DFT results

Measurements on LiZnN (F-43m) find a band gap of 1.91 eV (at an unstated temperature). Calculations on cubic lithium zinc nitride (#216) with hybrid DFT (HSE06) yield a calculated energy band gap of 1.90 eV.
In experiments on TlInTe2 (I4/mcm), the band gap is 0.86 eV (indirect). With an optimally tuned hybrid with spin-orbit coupling, we obtain for TlSe-type thallium indium telluride a calculated energy band gap of 0.87 eV.
Calculations on KDyTe2 (R-3m, rhombohedral) with HSE06+D3 (remark: 4f levels left out) yield a calculated energy band gap of 1.75 eV.
Calculations on monoclinic CuHgInTe$_{3}$ (#8) with hybrid DFT (HSE06) yield a calculated energy band gap of 0.49 eV.
With hybrid DFT (HSE06), we obtain for rhombohedral AgLi$_{24}$Nb$_{7}$O$_{32}$ (#160) a calculated energy band gap of 2.74 eV.
With DFT (r2SCAN), we obtain for CaYAlO4 (I4mm) a calculated energy band gap of 4.09 eV.
Calculations on tetragonal Ge$_{2}$Rh$_{2}$Th (#139) with DFT (r2SCAN) yield a calculated energy band gap of 0.00 eV.
Calculations on tetragonal Ag$_{2}$CuPS$_{4}$ (#82) with r2SCANh yield a calculated energy band gap of 2.24 eV.
With DFT (r2SCAN), we obtain for Ta2NiGe (P21/m) a calculated energy band gap of 0.00 eV.
With DFT (r2SCAN), we obtain for orthorhombic NbO$_{4}$Ru (#65) a calculated energy band gap of 0.00 eV.
Calculations on BaSrCaWO6 (Cm, no. 8) with hybrid DFT (HSE06) yield a calculated energy band gap of 4.50 eV.
Calculations on RhSe2Cl7 (P21/c) with DD-r2SCANH with spin-orbit coupling yield a calculated energy band gap of 4.08 eV.
With DD-r2SCANH with spin-orbit coupling, we obtain for orthorhombic O$_{20}$Sn$_{7}$Ti$_{3}$ (#65) a calculated energy band gap of 4.41 eV.
With hybrid DFT (HSE06), we obtain for monoclinic Ca$_{3}$O$_{12}$SrTi$_{4}$ (#6) a calculated energy band gap of 3.86 eV.
With GW (G0W0@r2SCAN), we obtain for monoclinic indium orthoniobate (start: r²SCAN) a calculated energy band gap of 5.06 eV.
Calculations on triclinic AgP$_{15}$ (#2) with r2SCAN+rVV10 yield a calculated energy band gap of 1.16 eV.
With hybrid DFT (HSE06), we obtain for orthorhombic CdMg$_{2}$S$_{2}$Se (#36) a calculated energy band gap of 3.38 eV.
Calculations on hexagonal CdY$_{2}$ (#194) with DFT (r2SCAN) yield a calculated energy band gap of 0.00 eV.
Calculations on orthorhombic LaPtSn$_{2}$ (#71) with DFT (r2SCAN) yield a calculated energy band gap of 0.00 eV.
With DD-r2SCANH with spin-orbit coupling, we obtain for tetragonal AgCdCuS$_{4}$Si (#82) a calculated energy band gap of 2.33 eV.
With hybrid DFT (HSE06), we obtain for orthorhombic SnTe$_{4}$Zr (#36) a calculated energy band gap of 0.62 eV.
With r2SCAN+rVV10, we obtain for monoclinic As$_{3}$SbTe$_{6}$ (#11) a calculated energy band gap of 0.43 eV.
Calculations on orthorhombic BaCa$_{7}$O$_{40}$Sn$_{16}$ (#42) with hybrid DFT (HSE06) yield a calculated energy band gap of 2.90 eV.
With hybrid DFT (HSE06), we obtain for triclinic CrO$_{48}$Pm$_{16}$Se$_{7}$ (#2) (remark: 4f levels left out) a calculated energy band gap of 2.17 eV.
With DFT (r2SCAN), we obtain for scheelite-type samarium(III) arsenate (remark: 4f levels left out) a calculated energy band gap of 4.84 eV.
With hybrid DFT (HSE06), we obtain for monoclinic O$_{8}$Si$_{2}$V$_{3}$ (#14) a calculated energy band gap of 0.65 eV.
Calculations on triclinic Cd$_{7}$HgSe$_{4}$Te$_{12}$Zn$_{8}$ (#1) (start: r²SCAN) with GW (G0W0@r2SCAN) yield a calculated energy band gap of 1.91 eV.
With G0W0 with spin-orbit coupling, we obtain for monoclinic Ga$_{7}$ScSe$_{20}$ (#8) a calculated energy band gap of 1.76 eV.
Calculations on Gd(CN2)F (Cmcm) with hybrid DFT (HSE06) yield a calculated energy band gap of 4.03 eV.
With hybrid DFT (HSE06), we obtain for Na4Ge2Te5 (P-1) a calculated energy band gap of 1.74 eV.
Calculations on tetragonal Au$_{2}$CaO$_{4}$ (#88) with hybrid DFT (HSE06) yield a calculated energy band gap of 3.35 eV.
Experiment gives HgGa2Se4 (I-4) a band gap of 1.95 eV (single crystal, photoelectric measurements). Calculations on defect chalcopyrite mercury selenogallate (#82) with hybrid DFT (HSE06) yield a calculated energy band gap of 1.89 eV.